{"compound": "monoclinic PdPtTe3", "space_group": "P21/m", "method": "r2SCAN+rVV10", "modulus of rigidity (G) [GPa]": 29, "elastic modulus (E) [GPa]": 76}
{"compound": "Ca2PbSnSi2O10", "space_group": "P21", "method": "r²SCAN", "modulus of rigidity (G) [GPa]": 32, "elastic modulus (E) [GPa]": 86}
{"compound": "hexagonal Sr4CuSbTe3", "space_group": "P63/mmc", "method": "r2SCAN+rVV10", "modulus of rigidity (G) [GPa]": 28, "elastic modulus (E) [GPa]": 68}
{"compound": "cubic TiIrGe", "space_group": "F-43m", "method": "r²SCAN", "modulus of rigidity (G) [GPa]": 53, "elastic modulus (E) [GPa]": 143}
{"compound": "TiV19O20", "space_group": "P-1", "method": "r2SCAN+U", "modulus of rigidity (G) [GPa]": 89, "elastic modulus (E) [GPa]": 231}
{"compound": "orthorhombic P3N3F6", "space_group": "Pnma", "method": "r2SCAN+rVV10", "modulus of rigidity (G) [GPa]": 8, "elastic modulus (E) [GPa]": 20}
{"compound": "triclinic Cs8BaTi2O9", "space_group": "P-1", "method": "r²SCAN", "modulus of rigidity (G) [GPa]": 8, "elastic modulus (E) [GPa]": 22}
{"compound": "triclinic GaV5F24", "space_group": "P-1", "method": "r2SCAN+rVV10", "modulus of rigidity (G) [GPa]": 22, "elastic modulus (E) [GPa]": 51}
{"compound": "trigonal Li18CaMg2Hf6Zr6N24", "space_group": "P-3m1", "method": "r²SCAN", "modulus of rigidity (G) [GPa]": 127, "elastic modulus (E) [GPa]": 298}
{"compound": "rhombohedral Sc3AgSb2Te2", "space_group": "R3m", "method": "r²SCAN", "modulus of rigidity (G) [GPa]": 21, "elastic modulus (E) [GPa]": 56}
{"compound": "rhombohedral CaMg3Te4", "space_group": "R-3m", "method": "r²SCAN", "modulus of rigidity (G) [GPa]": 24, "elastic modulus (E) [GPa]": 62}
{"compound": "cubic HfMn26Co27", "space_group": "Pm-3m", "method": "r²SCAN", "modulus of rigidity (G) [GPa]": 113, "elastic modulus (E) [GPa]": 285}
{"compound": "tetragonal NiPt3Be2", "space_group": "P4/mmm", "method": "r²SCAN", "modulus of rigidity (G) [GPa]": 92, "elastic modulus (E) [GPa]": 243}
{"compound": "monoclinic Fe3Zn3B", "space_group": "Pm", "method": "r²SCAN", "modulus of rigidity (G) [GPa]": 45, "elastic modulus (E) [GPa]": 118}
{"compound": "orthorhombic KNb2O4", "space_group": "Pmmn", "method": "GGA-PBEsol", "modulus of rigidity (G) [GPa]": 41, "elastic modulus (E) [GPa]": 109}
{"compound": "CaIrO4", "space_group": "P21", "method": "r²SCAN", "modulus of rigidity (G) [GPa]": 59, "elastic modulus (E) [GPa]": 152}
{"compound": "rhombohedral Ca5Cd3O8", "space_group": "R-3m", "method": "r2SCAN+rVV10", "modulus of rigidity (G) [GPa]": 67, "elastic modulus (E) [GPa]": 171}
{"compound": "hexagonal Ti2NbSi6", "space_group": "P6222", "method": "r²SCAN", "modulus of rigidity (G) [GPa]": 142, "elastic modulus (E) [GPa]": 330}
{"compound": "orthorhombic Mo2C", "method": "r²SCAN", "modulus of rigidity (G) [GPa]": 156, "elastic modulus (E) [GPa]": 400, "measured": "shear modulus 139 GPa (ultrasonic pulse-echo), Young's modulus 351 GPa (ultrasonic pulse-echo)"}
{"compound": "tetragonal Sr5O4", "space_group": "P4/nmm", "method": "r2SCAN+rVV10", "modulus of rigidity (G) [GPa]": 42, "elastic modulus (E) [GPa]": 103}
{"compound": "BaGe2", "space_group": "Pnma", "method": "r²SCAN", "modulus of rigidity (G) [GPa]": 19, "elastic modulus (E) [GPa]": 48}
{"compound": "orthorhombic GeSBrCl", "space_group": "Pna21", "method": "r²SCAN", "modulus of rigidity (G) [GPa]": 4, "elastic modulus (E) [GPa]": 9}
{"compound": "CsTb7Ni4Cu12Si14Sb2", "space_group": "P4mm", "method": "r²SCAN", "modulus of rigidity (G) [GPa]": 57, "elastic modulus (E) [GPa]": 142}
{"compound": "monoclinic CaYGaGeO6", "space_group": "Pc", "method": "r2SCAN+rVV10", "modulus of rigidity (G) [GPa]": 103, "elastic modulus (E) [GPa]": 264}